Calculated properties

We ran MACE-MPA-0 (machine-learned potential) on IrCo2Ni [P3m1] and found that its lowest Γ-point phonon frequency excluding acoustic modes (imaginary reported as negative) is 92.16 1/cm.
When ScSbGe2Te2 [P4mm] ((001) in-plane biaxial strain of -1%) is calculated with PET-MAD-S 1.6 (machine-learned potential), the strain energy is 1.123 meV per atom and the mean in-plane stress (negative in compression) is -0.739 GPa.
We ran DFT-r2SCAN on K2TeI6 [Fm-3m] (remark: doubtful) and found that its hole effective mass mh* harmonically averaged over directions is 0.853 m_e.
We ran DFT-PBEsol on epsilon-FeSi [P213] and found that its atomic volume is 10.7 Å3/atom.
We ran DFT-r2SCAN on MoFe2Al [Fm-3m] (remark: doubtful: the cell isn't fully relaxed) and found that its atomic volume is 12.3 Å3/atom.
We ran DFT-r2SCAN on Cu2In2S3Se [C2] (+0.5% strain applied along the [010] axis) and found that its strain energy is 0.073 meV per atom and its axial stress under uniaxial loading (tensile positive) is 0.217 GPa.
When MgZnO2 [P-4m2] is calculated with PET-MAD-S 1.6+D3(BJ) (machine-learned potential), the lowest Γ-point phonon frequency excluding acoustic modes (imaginary reported as negative) is 188.6 1/cm.
When Sc3C2I [P-3m1] is calculated with DFT-PBE, the calculated density is 4.611 g/cm³, the average nearest-neighbor distance ⟨dNN⟩ is 2.439 angstrom, the unit cell dimension a is 3.507 angstrom, the unit-cell edge length c is 9.666 angstrom and the average first-shell bond length around the Sc site is 2.368 angstrom.
In experiments on KFeSe2 (C2/c), the ordered moment is 3 μB (powder, for Fe, neutron diffraction). When KFeSe2 [C2/c] is calculated with DFT-r2SCAN, the highest spin moment of any atom is 3.222 μ_B.
In the lab, Co (fcc, Fm-3m) shows a = 3.554 Å (powder, in Co-W compact annealed at 800 C, X-ray diffraction). In the lab, Co (β, fcc (A1), Fm-3m) shows a density of 8.7 g/cm³ (291 K). We ran DFT-r2SCAN on cobalt [Fm-3m] (FM ordering) and found that its unit cell dimension a is 3.511 angstrom, its calculated density is 9.042 g/cm³ and its average nearest-neighbor distance ⟨dNN⟩ is 2.483 angstrom.
When MgCd4Te5 [Imm2] is calculated with HSE06@PBE, the theoretical electronic band gap is 1.57 eV.
We ran DFT-r2SCAN on SnBi2Sb2Te7 [P-3m1] (remark: doubtful: the gap is so narrow that the bands may be inverted) and found that its hole effective mass mh* harmonically averaged over directions is 0.027 m_e.
We ran PBE+D3(BJ) on Zn2NCl [P3m1] ((0001) in-plane biaxial strain of -1%) (remark: without LO-TO splitting) and found that its ω_max(Γ) is 588 1/cm.
We ran WC on a two-dimensional crystal of boron antimonide and found that its average two-dimensional elastic modulus E2D is 86.64 N/m.
We ran LDA (VWN) on vanadium(II) bromide [P-3m1] (lattice parameters set to VI2 values) (remark: doubtful) and found that its hole effective mass mh* harmonically averaged over directions is 3.327 m_e.
We ran DFT-PBEsol on Ba2GaTaO6 [P4/mmm] ((100) in-plane biaxial strain of -1.2%) and found that its theoretical minimum direct band gap is 1.608 eV.